Compound, Space group, Case, Theory, Remark, Result, measured
Pd2Au, "C2/c, #15", -, PBEsol+DMFT, -, max. long-lived d moment (PM state) 0.103 μB; max. instantaneous d moment 0.676 μB; m*/m_band 1.171, -
NaO3, "P21, #4", at 20 GPa, DFT-r2SCAN, doubtful: the cell's symmetry or starting geometry may have kept it from a lower structure, density of states within about 0.2 eV of the Fermi energy 0.528 states/eV per atom, -
Ru3Pt, "Pm-3m, #221", -, DFT-PBEsol, -, ρ_calc 15.10 g cm⁻³; mean nearest-neighbor separation 2.686 Å; cell length a 3.798 Å; mean bond length at the Pt site for 12-fold coordination 2.686 Å; mean bond length at the Ru site for 12-fold coordination 2.686 Å, -
SiGe3O8, "P2/m, #10", -, DFT-r2SCAN, -, average volume per atom 8.9 A^3/atom, -
NiSn4, I4/mmm, -2.4% biaxial strain in the (001) plane, DFT-r2SCAN, doubtful, strain energy per atom 14.47 meV per atom, -
TaNbAu10, "C2/m, #12", -, DFT-r2SCAN, -, "ρ_calc 17.63 g cm⁻³; mean nearest-neighbor separation 2.792 Å; cell length a 8.805 Å; lattice parameter b 7.979 Å; c-axis lattice parameter 6.406 Å; ∠(a, c) of the conventional cell 110.1 deg", -
ZrLiSi, "P-6m2, #187", -, DFT-r2SCAN, -, ρ_calc 4.337 g cm⁻³; mean nearest-neighbor separation 2.570 Å; cell length a 4.171 Å; c-axis lattice parameter 3.209 Å; average distance from the Li site to its 3 nearest neighbors 2.408 Å, -
Si2S3O, "C2, #5", (010) plane strained biaxially by +2%, DFT-r2SCAN, -, lowest ω_opt(Γ) (< 0 if imaginary) 103.3 cm-1, -
Ti2CAs, "P63/mmc, #194", -, SevenNet-l3i5 (machine-learned potential), doubtful: it relaxed to a cell whose proportions differ from the given one's by over 8%, bulk modulus 136 GPa, -
ZrPtS3Te, "P3m1, #156", -, vdW-DF2, -, density of states within about 0.2 eV of the Fermi energy 0.317 states/eV per atom, -
Ga5P4Sb, "I-4m2, #119", -, PBEsol+D3(BJ), -, heat of formation -0.26 eV/atom, -
Rb2KTeH, P4/mmm, +2% uniaxial strain along [100], WC, -, calculated lowest direct bandgap 2.563 eV, -
Sr2AuAs, "R3m, #160", -, PBEsol0, -, calculated electronic band gap 1.32 eV, -
InAl3PSb3, "R3m, #160", uniaxial strain ε = -1% along [11-20], DFT-PBEsol, -, lowest ω_opt(Γ) (< 0 if imaginary) 38.37 cm-1, -
YSbV2O8, "I-4m2, #119", -, DFT-PBEsol, -, heat of formation -2.51 eV/atom, -
Nb3In, P4/mmm, -, PBEsol+DMFT, -, max. long-lived d moment (PM state) 0.070 μB; max. instantaneous d moment 1.759 μB; m*/m_band 1.104, -
Ge5Si3, R3m, -, PET-OMAD-S (machine-learned potential), -, average volume per atom 21.6 A^3/atom, -
chalcopyrite ZnGeP2, -, -, PET-OMAD-S (machine-learned potential), -, average volume per atom 19.7 A^3/atom, volume = 20.05 Å³/atom (diffraction)
AgCuPbSiTe4, I-4, -, DFT-HSE06, -, calculated lowest direct bandgap 1.668 eV; directional harmonic mean hole mass ⟨1/m_h*⟩⁻¹ 0.332 m0, -
Ir2Cu2Rh, C2/m, -, DFT-r2SCAN, -, average volume per atom 13.2 A^3/atom, -
LaY, "P4/mmm, #123", -, PET-OMAD-S (machine-learned potential), -, elastic-constant Debye temperature T_D 142.8 K, -
CaPdAlGe, R3m, -, DFT-HSE06, -, calculated electronic band gap 0.00 eV, -
KRbLi2S2, "P4mm, #99", -, AM05, -, average volume per atom 22.7 A^3/atom, -
W2PtIr, "Amm2, #38", -, DFT-PBEsol, -, resistivity ρ at 300 K 51.2 μΩ·cm, -
KSrHf2O6, "P4/mmm, #123", -, DFT-PBEsol, -, ρ_calc 6.870 g cm⁻³; mean nearest-neighbor separation 2.226 Å; cell length a 5.833 Å; c-axis lattice parameter 4.118 Å; average distance from the Hf site to its 6 nearest neighbors 2.062 Å, -
InBN2, "P-4m2, #115", -, DFT-PBEsol, -, heat of formation -0.11 eV/atom, -
Ga2Al4N3P3, Cm, -, DFT-r2SCAN, -, calculated electronic band gap 0.59 eV, -
CdHg2SnTe4, "I-4, #82", -, CAM-B3LYP, -, calculated electronic band gap 3.01 eV, -
TaMo5, Cmmm, +1% biaxial strain in the (001) plane, DFT-r2SCAN, -, cell length a 4.528 Å; lattice parameter b 9.617 Å; c-axis lattice parameter 4.450 Å; ρ_calc 11.32 g cm⁻³; mean nearest-neighbor separation 2.731 Å; minimum first-shell distance around Mo 2.719 Å, -
K4PtP2S8, "P-1, #2", -, GW (G₀W₀@r2SCAN), -, calculated electronic band gap 4.02 eV, -
AgAlSiO4, I-4, -, DFT-PBEsol, -, average volume per atom 13.4 A^3/atom, -
ErOF, P4/nmm, -, SOGGA, -, net magnetization 1.00 μ_B/atom, -